Calculated properties

We ran HSE06 hybrid DFT on Nb₅Ge₃ (space group #140) and found that its ΔH_f is -0.61 eV per atom.
We ran SCAN on InP and found that its compression modulus is 69 GPa. Experiment gives it a bulk modulus of 72.9 GPa.
We ran r2SCAN-L on CdNa₂Ge₂S₆ (space group #9) and found that its cell length a is 7.298 angstrom, its b-axis length is 12.667 angstrom, its unit-cell edge length c is 11.633 angstrom and its β is 98.53 degrees.
When ThS (space group #225) is calculated with HSEsol, the ΔH_f is -2.08 eV per atom. As measured, ThS (Fm-3m) has a formation enthalpy of -94.5 kcal/mol (single crystal, 298 K).
When In₂CdS₄ (space group #227) is calculated with B3LYP, the theoretical electronic band gap is 2.14 eV. In the lab, In2CdS4 (Fd-3m) shows a band gap of 2.21 eV (300 K, indirect, reflectivity).
When alpha-CaF₂ is calculated with PET-OMat, Reuss's bound at 300 K, on a structure that the potential relaxed and DFT didn't, the compression modulus is 72 GPa. Experimentally, it has a bulk modulus of 86.3 GPa (fluorite, 298 K, adiabatic, from single-crystal constants).
When HoPO4 (space group I41/amd) is calculated with rev-vdW-DF2, the cell length a is 6.877 angstrom and the unit-cell edge length c is 6.025 angstrom. Experiment gives it a = 6.877, c = 6.018 Å (xenotime, single crystal, single-crystal X-ray diffraction).
We ran vdW-DF3-opt2 on AlGdO₃ perovskite (space group #62) (remark: in its own antiferromagnetic order) and found that its net magnetization is 0.00 μ_B/atom.
When MnB₄ (space group #14) is calculated with rVV10, the Mn spin moment is 0.00 μ_B.
When IrNa₂O₃ (space group #12) is calculated with DFT (PBEsol) (remark: the same as without the splitting, since it is a metal in PBEsol), the highest zone-center phonon frequency with LO-TO splitting is 543 cm⁻¹.
When MnI₂ (space group #164) (geometry from r2SCAN+U with rVV10 dispersion) is calculated with HISS, the theoretical minimum direct band gap is 4.17 eV. Experimentally, MnI2 (P-3m1) has a band gap of 4.4 eV (film, 1 layer, scanning tunnelling microscopy and spectroscopy).
We ran r2SCAN, Reuss's bound at 300 K on B2 AlRu and found that its compression modulus is 213 GPa. Experimentally, it has a bulk modulus of 208 GPa (polycrystal, experimental column of Table 8).
We ran G₀W₀@r2SCAN+U on zincochromite (Cr₂ZnO₄) (cell and ions relaxed in r2SCAN+U) and found that its theoretical minimum direct band gap is 4.27 eV.
We ran optB88-vdW on CdSiP2 (space group I-42d) and found that its atomic volume is 21.6 Å3/atom.
When C15 Co₂Hf is calculated with OFR2, the Hf spin moment is 0.13 μ_B and the Co spin moment is 0.89 μ_B.
When sinoite (Si₂ON₂) is calculated with vdW-DF-cx, the shear modulus of a randomly oriented polycrystal is 91.6 GPa, the Young's modulus of a randomly oriented polycrystal is 215 GPa, the isotropic transverse contraction ratio is 0.175, the C11 is 272 GPa, the C12 is 54.4 GPa and the C13 is 37.0 GPa. Experimentally, it has a shear modulus of 90.6 GPa (polycrystal, 100% dense, ultrasonic pulse-echo overlap and resonance), a Young's modulus of 216.5 GPa (polycrystal, 100% dense, ultrasonic pulse-echo overlap and resonance) and a Poisson's ratio of 0.2 (ceramic, extrapolated to zero porosity, MgO additive, ultrasonic phase comparison).